Simulation summary

Within vdW-DF-cx, tungsten molybdenum sulfide (W$_3$MoS$_8$) (Imm2, no. 44) ([100] axis strained by +2%, remaining dimensions unchanged) is found to have a calculated VBM–CBM gap of 0.81 eV. When Mo0.25W0.75S2 (alloy, P63/mmc) is measured, the band gap is 2.27 eV (1 layer, 300 K, scanning tunnelling spectroscopy). Within LAK, AlBNAs (R3m, no. 160) is found to have a calculated VBM–CBM gap of 0.00 eV. Ti2Sn3O10 (Cmmm) (+4.5% shear strain between [001] and [010]) was studied in DFT-LDA, where its calculated VBM–CBM gap equals 1.37 eV. Within r²SCAN, lead tin zinc sulfide (Pb$_3$Sn$_2$ZnS$_6$) (P4mm, no. 99) (P = 1.5 GPa) is found to have a calculated VBM–CBM gap of 0.32 eV. Within PBE0, Pb$_4$S$_3$Se (R-3m, no. 166) (P = 6 GPa) is found to have a calculated VBM–CBM gap of 1.03 eV. Within rev-vdW-DF2, tin zinc sulfide (SnZnS$_2$) (P-6m2, no. 187) (constrained to the SnZnSe$_2$ lattice) is found to have a calculated VBM–CBM gap of 0.83 eV. A sheet of BiSbSe2Te was studied in GLLB-SC, where its calculated VBM–CBM gap equals 1.54 eV. CuAu-ordered GaAlAs$_2$ (-1% biaxial strain parallel to (001)) was studied in HSE06@PBE, where its calculated VBM–CBM gap equals 1.64 eV.